First-principles data

PET-OMat-S (machine-learned potential) gives GaBAsSb [R3m] an enthalpy of formation of 0.22 eV atom⁻¹.
PBE+D3(BJ) predicts that BiAs3SeTe5 [Cm] has an enthalpy of formation of -0.04 eV atom⁻¹.
LDA predicts that InAl5N6 [P3m1] (remark: doubtful: it includes the strain energy of another functional's geometry) has an enthalpy of formation of -1.59 eV atom⁻¹.
LAK gives Lu2CaS4 [Fd-3m] (remark: doubtful: it includes the strain energy of another functional's geometry) an enthalpy of formation of -2.40 eV atom⁻¹.
PET-OMat-S (machine-learned potential) predicts that Ti2TaRu3Ge3 [Amm2] has an enthalpy of formation of -0.53 eV atom⁻¹.
WC gives MgCdNiO3 [Cmcm] (remark: doubtful: it includes the strain energy of another functional's geometry) an enthalpy of formation of -1.45 eV atom⁻¹.
MACE-MPA-0+D3(BJ) (machine-learned potential) predicts that sinoite (disilicon dinitride oxide) has an enthalpy of formation of -1.81 eV atom⁻¹. Experiment gives Si2N2O (Cmc21) a formation enthalpy of -925 kJ/mol (sinoite, 298.15 K).
GGA-PBE predicts that MgTe3 [P-421m] has an enthalpy of formation of -0.25 eV atom⁻¹.
GGA-PBEsol predicts that lanthanum ferrite (LaFeO3) [Imma] has an enthalpy of formation of -2.51 eV atom⁻¹. Experiment gives LaFeO3 (Pnma) a formation enthalpy of -1374 kJ/mol (298 K).
MS2 predicts that A15 trivanadium silicide [Pm-3n] (remark: doubtful: it includes the strain energy of another functional's geometry) has an enthalpy of formation of -0.43 eV atom⁻¹. Experimentally, V3Si (Pm-3n) has a formation enthalpy of -154.9 kJ/mol (cubic).
PET-OMat-S (machine-learned potential) gives A15 Mo3Pt [Pm-3n] an enthalpy of formation of -0.13 eV atom⁻¹.
PBE+rVV10L predicts that Pb3ZrTi2O9 [Cm] (remark: doubtful: it includes the strain energy of another functional's geometry) has an enthalpy of formation of -2.43 eV atom⁻¹.
LAK predicts that HfVO4 [R-3m] (remark: doubtful: it includes the strain energy of another functional's geometry) has an enthalpy of formation of -3.08 eV atom⁻¹.
GGA-PBEsol gives Ga3Al5N8 [P3m1] (P3m1 order with 38% unlike pairs) an enthalpy of formation of -1.18 eV atom⁻¹.
r²SCAN gives YSc2N3 [P2/m] an enthalpy of formation of -2.09 eV atom⁻¹.
LDA gives Zr4S7Se [P3m1] (remark: doubtful: it includes the strain energy of another functional's geometry) an enthalpy of formation of -1.65 eV atom⁻¹.
LDA predicts that HfWO5 [I4mm] has an enthalpy of formation of -2.88 eV atom⁻¹.
GGA-PBEsol gives TaNbN2 [P-3m1] an enthalpy of formation of -1.14 eV atom⁻¹.
GGA-PBE gives Nb3Al5 [Pmmm] (remark: doubtful: it includes the strain energy of another functional's geometry) an enthalpy of formation of -0.31 eV atom⁻¹.
r²SCAN gives MnCo2NiB4 [Pm] (remark: doubtful: it includes the strain energy of another functional's geometry) an enthalpy of formation of -0.30 eV atom⁻¹.
LDA gives W3MoO12 [I4mm] (remark: doubtful: it includes the strain energy of another functional's geometry) an enthalpy of formation of -2.46 eV atom⁻¹.
GGA-PBE gives TiAlN [P31m] an enthalpy of formation of -0.74 eV atom⁻¹.
r²SCAN predicts that Zr2HfSnTe8 [P2/m] (remark: doubtful: it includes the strain energy of another functional's geometry) has an enthalpy of formation of -0.79 eV atom⁻¹.
r²SCAN gives Ba3HfZr2O9 [P4/mmm] an enthalpy of formation of -3.69 eV atom⁻¹.
r2SCAN+rVV10 gives Rh4SnAs [R-3m] (remark: doubtful: it includes the strain energy of another functional's geometry) an enthalpy of formation of -0.32 eV atom⁻¹.
r²SCAN predicts that a two-dimensional crystal of WTeSe has an enthalpy of formation of -0.32 eV atom⁻¹.
PBE+D3(BJ) gives WMo2ReS8 [P3m1] an enthalpy of formation of -0.85 eV atom⁻¹.
MACE-MPA-0 (machine-learned potential) gives In2Ga3Sb5 [R3m] an enthalpy of formation of -0.13 eV atom⁻¹.
GGA-PBEsol predicts that Ba2Zr2V3O12 [R-3] has an enthalpy of formation of -2.87 eV atom⁻¹.
SevenNet-0+D3(BJ) (machine-learned potential) gives inverse spinel magnesium gallate [Imma] an enthalpy of formation of -2.26 eV atom⁻¹.
GGA-PBEsol predicts that BVGe2 [R3m] (remark: not the ground state; doubtful: it includes the strain energy of another functional's geometry) has an enthalpy of formation of 0.69 eV atom⁻¹.
GGA-PBEsol gives BiSbSe3 [R3m] an enthalpy of formation of 0.02 eV atom⁻¹.